Computed values

## KNaH2Te2 [Pm], +1.2% uniaxial strain along [010]
PBE+D3 results
me*: 0.31 m_e

## ordered Sn0.25Si0.75O2 [#65], +1.2% strain applied along the [100] axis
SCAN results
energy relative to the unstrained structure: 1.755 meV per atom
uniaxial normal stress (compression negative): 5.794 GPa

## InAg3O2 [#67]
MACE-MPA-0 (machine-learned potential) results
ΔHf: -0.3 eV per atom

## ordered Ga0.75Al0.25As [#160]
PBEsol results
reciprocal of the direction-averaged inverse hole effective mass: 0.100 m_e

## SnHfSi2O8 [#6], Pm ordering, 44% unlike pairs
WC results
remark: doubtful: it includes the strain energy of another functional's geometry
energy relative to the Pm ordering with 22% unlike pairs: -0.008 meV per atom

## CsRbSiBrI5 [#44], +2.4% (001) biaxial strain, out-of-plane dimension fixed
r2SCAN results
energy relative to the unstrained structure: 2.915 meV per atom
avg. in-plane stress (+ = tension): 0.469 GPa

## monoclinic Li2MnO3
AM05 results
computed energy band gap: 1.7 eV
experiment: optical gap = 2.03 eV (roughly, at an unstated temperature, from the optical absorption edge)

## ordered LiTa0.5Nb0.5O3 [#15]
PBE results
remark: doubtful
me*: 3.04 m_e

## In2O [Pn-3m]
PBEsol results
average DOS within approximately ±0.2 eV of the Fermi level: 0.526 states/eV per atom

## MoTe2, 2D form
HSE06 results
computed direct band gap: 1.573 eV

## Fe2Co3Pt3 [#115]
PBE results
atomic volume: 13 A^3/atom

## Sn [Imma], -4.5% biaxial strain in the (001) plane, other dimensions held
PBEsol results
average DOS within approximately ±0.2 eV of the Fermi level: 0.403 states/eV per atom
Fermi-surface average of vF: 13.57 10⁵ m/s
avg. in-plane stress (+ = tension): -8.328 GPa